{"compound": "Ba2Mg2Sb3", "space_group": "C2/m", "method": "r2SCAN meta-GGA", "orientationally averaged effective hole mass (harmonic average) [m_0]": 0.443}
{"compound": "Sr2NiO4", "space_group": "Fd-3m", "method": "r2SCAN meta-GGA", "formation energy [eV/atom]": -1.82}
{"compound": "Mn2FePtPd2", "space_group": "P4mm", "method": "MACE-MPA-0 (machine-learned potential)", "remark": "not the ground state", "bulk modulus B [GPa]": 158}
{"compound": "calcium zinc oxide (CaZn2O3)", "space_group": "Immm, No. 71", "method": "SevenNet-0 (machine-learned potential)", "remark": "without LO-TO splitting", "highest phonon wavenumber at q = 0 (without LO–TO splitting) [cm-1]": 592}
{"compound": "silver iron gallium telluride (AgFe2GaTe4)", "space_group": "Fmm2, No. 42", "method": "PBEsol+DMFT", "remark": "not the ground state", "maximum PM-phase persistent d-shell moment [Bohr magnetons]": 2.774, "maximum instantaneous local moment of a d shell [Bohr magnetons]": 2.906}
{"compound": "ordered Hf0.2Zr0.8N", "space_group": "I4/mmm, No. 139", "system": "-2.4% biaxial strain in the (001) plane", "method": "DFT (PBEsol)", "electronic DOS in a window of about ±0.2 eV centered on the Fermi energy [states/eV per atom]": 0.302, "E(ε) − E(0) [meV per atom]": 30.66, "average in-plane stress (tensile positive) [GPa]": -18.69}
{"compound": "TiSn3SSe7", "space_group": "P3m1", "system": "at 4 GPa", "method": "rVV10", "volume per atom [Å³ per atom]": 23.4}
{"compound": "BeAg2GeSe4", "space_group": "Fmm2", "method": "r2SCAN meta-GGA", "density [g cm⁻³]": 5.523, "average nearest-neighbor distance [angstrom]": 2.382}
{"compound": "La2AsSe", "space_group": "P4/mmm, No. 123", "method": "BEEF-vdW", "electronic DOS in a window of about ±0.4 eV centered on the Fermi energy [states/eV per atom]": 0.520, "ΔE relative to the Pmmn configuration [meV per atom]": 3.384}
{"compound": "rubidium sodium rhenium oxide (RbNa2ReO4)", "space_group": "I-4, No. 82", "method": "HSE06 hybrid DFT", "lattice parameter a [angstrom]": 5.755, "c-axis length [angstrom]": 8.228, "density [g cm⁻³]": 4.651, "average nearest-neighbor distance [angstrom]": 2.088}
{"compound": "InMg2SbO6", "space_group": "R3, No. 146", "method": "SevenNet-0+D3(BJ) (machine-learned potential)", "volume per atom [Å³ per atom]": 11.4}
{"compound": "V-Rh compound VRh7", "space_group": "P-6m2, No. 187", "method": "DFT (PBEsol)", "frequency of the lowest Γ-point optical mode (negative values denote imaginary frequencies) [cm-1]": 104.8}
{"compound": "Ta-Nb compound Ta5Nb", "space_group": "P-3m1, No. 164", "system": "+0.75% uniaxial strain along [0001]", "method": "r2SCAN meta-GGA", "volume per atom [Å³ per atom]": 18.1}
{"compound": "titanium tungsten chromium nitride (TiW2CrN4)", "space_group": "P3m1, No. 156", "system": "P3m1 order with 14% unlike pairs", "method": "RPA@PBEsol", "remark": "doubtful: it includes the strain energy of another functional's geometry", "formation energy [eV/atom]": -0.62}
{"compound": "strontium platinum silicide (Sr2Pt6Si)", "space_group": "C2/m, No. 12", "system": "+3% uniaxial strain along [100], other dimensions held", "method": "r2SCAN meta-GGA", "average nearest-neighbor distance [angstrom]": 2.595, "shortest Pt–neighbor distance in the first coordination shell [angstrom]": 2.464, "maximum distance from Pt to its first-shell neighbors [angstrom]": 3.200}
{"compound": "LaFI2", "space_group": "R3m", "method": "rev-vdW-DF2", "remark": "without LO-TO splitting", "highest phonon wavenumber at q = 0 (without LO–TO splitting) [cm-1]": 267}
{"compound": "Cs2Cu2ZrTe4", "space_group": "C222", "system": "-1.5% biaxial strain in the (001) plane", "method": "HSE06 hybrid DFT", "maximum distance from Zr to its first-shell neighbors [angstrom]": 2.721, "perpendicular strain ε_⊥ along the (001) normal [%]": 0.845}
{"compound": "Al3InP3Sb", "space_group": "Pmm2, No. 25", "system": "+2% uniaxial strain along [001], other dimensions held", "method": "rev-vdW-DF2", "remark": "doubtful", "orientationally averaged effective hole mass (harmonic average) [m_0]": 0.233}
{"compound": "Heusler TiCo2Sn", "space_group": "Fm-3m", "method": "WC", "electronic DOS in a window of about ±0.2 eV centered on the Fermi energy [states/eV per atom]": 0.363, "mean magnitude of the group velocity on the Fermi surface [10⁵ m/s]": 2.977, "spin polarization ratio near the Fermi energy [%]": 49.91, "largest local spin magnetic moment μ_spin [Bohr magnetons]": 0.999, "measured": "ordered moment 1.03 μB (for Co, Moment per Co)"}
{"compound": "manganese cobalt germanide (Mn2Co3Ge)", "space_group": "P-3m1, No. 164", "system": "at 6 GPa", "method": "DFT (PBEsol)", "volume per atom [Å³ per atom]": 11.0}
{"compound": "Ti-Ag compound TiAg", "space_group": "R-3m, No. 166", "method": "r2SCAN meta-GGA", "electronic DOS in a window of about ±0.2 eV centered on the Fermi energy [states/eV per atom]": 1.329, "mean magnitude of the group velocity on the Fermi surface [10⁵ m/s]": 3.231, "ΔE relative to P4/mmm [meV per atom]": 67.17}
{"compound": "La2Mn2CGa2", "space_group": "C2/m", "method": "r2SCAN meta-GGA", "magnetic moment per atom [μB/atom]": 0.66}
{"compound": "CSe2 (carbon diselenide)", "space_group": "Pnma, No. 62", "method": "rVV10", "effective mass of electrons [m_0]": 1.12}
{"compound": "Bi4Mg4Sr3BaS2", "space_group": "Amm2, No. 38", "method": "r2SCAN meta-GGA", "density [g cm⁻³]": 5.528, "average nearest-neighbor distance [angstrom]": 2.834, "lattice parameter a [angstrom]": 6.940, "length of lattice vector b [angstrom]": 6.943, "c-axis length [angstrom]": 17.42, "mean Mg-site bond distance (CN = 2) [angstrom]": 2.455}